Computed values

Q: What does GW (G0W0 from PBE) give for trigonal ordered AlTe0.25Se0.25S0.5 in No. 156?
A: The calculated band gap is 1.60 eV.

Q: What does PBEsol give for trigonal AlN6Sc5 in No. 157 (remark: without LO-TO splitting)?
A: The highest phonon wavenumber at q = 0 (without LO–TO splitting) is 662 cm^-1.

Q: What does rSCAN give for MnTe in P63/mmc (+3.38% shear strain between [0001] and [11-20])?
A: The largest local spin magnetic moment μ_spin is 4.117 μB.
When unstrained MnTe (hexagonal NiAs type, P63/mmc) is measured, the ordered moment is 4.8 μB (for Mn, neutron diffraction).

Task: estimate the PBE+U result for orthorhombic NbO5V in No. 31.
Answer: electron band mass 1.52 m_e

Q: What does PBE give for monoclinic CrPtTe4 in No. 10?
A: The magnetic moment is 0.46 μ_B/atom.

Q: What does PET-MAD-S 1.6 (machine-learned potential) give for tetragonal AgCoZn2 in No. 123 ((001)-plane biaxial strain: +1%)?
A: The V/N is 13.4 Å³/atom.

Q: What does MACE-MPA-0 (machine-learned potential) give for VF2 in P42/mnm (+1% biaxial strain in the (001) plane, other dimensions held)?
A: The strain energy E_s is 1.039 meV per atom and the half-trace of the in-plane stress tensor (compression negative) is 1.245 GPa.

Task: estimate the optB88-vdW result for an atomically thin sheet of tungsten disulphide (+1% uniaxial strain along the shortest lattice vector).
Answer: strain energy E_s 1.143 meV per atom and uniaxial membrane stress (negative in compression) 1.324 N/m